Simulation summary

formula & space group & lab value & functional & remark & result \\
\hline
LaN$_2$OTa & Ima2 & - & DFT-PBEsol & without LO-TO splitting & maximum zone-center phonon frequency (no LO-TO splitting) 897 cm-1 \\
Se$_2$Ti & P2$_1$/m & Se2Ti (1T, normal state (1x1x1), P-3m1): band gap 0.08 eV (300 K, ARPES) & DFT-HSE06 & doubtful: it relaxed to a cell whose proportions differ from the given one's by over 8% & calculated band gap 0.45 eV \\